Calculated properties

r²SCAN gives ordered Sn0.5Si0.5O2 (Cmmm) (remark: without LO-TO splitting) a highest optical phonon frequency at Γ of 858 cm⁻¹.

LDA predicts that MgGeN2 (P3m1) (remark: doubtful; without LO-TO splitting) has a highest optical phonon frequency at Γ of 836 cm⁻¹.

PET-OMat-S (machine-learned potential) gives Fe6GaSn (P-6m2) (remark: without LO-TO splitting) a highest optical phonon frequency at Γ of 283 cm⁻¹.

GFN1-xTB (tight binding) predicts that Ge3C5 (Cm) (remark: without LO-TO splitting) has a highest optical phonon frequency at Γ of 1470 cm⁻¹.

Experiment gives unstrained In2S3 (tetragonal defect spinel, I41/amd) a highest zone-centre phonon of 367 cm⁻¹ (Raman scattering). LDA predicts that In2S3 (R-3m) (-1.5% isotropic strain within the (0001) plane) (remark: without LO-TO splitting) has a highest optical phonon frequency at Γ of 304 cm⁻¹.

GGA-PBEsol predicts that Sc2AlN3 (P-3m1) (remark: without LO-TO splitting) has a highest optical phonon frequency at Γ of 699 cm⁻¹.

GFN1-xTB (tight binding) gives ordered AlP0.75As0.25 (Amm2) (remark: without LO-TO splitting) a highest optical phonon frequency at Γ of 384 cm⁻¹.

Experimentally, unstrained LiCoO2 (R-3m) has a highest zone-centre phonon of 594 cm⁻¹ (powder, Raman mapping). GGA-PBEsol gives layered LiCoO2 (-0.5% isotropic strain within the (11-20) plane) (remark: without LO-TO splitting) a highest optical phonon frequency at Γ of 591 cm⁻¹.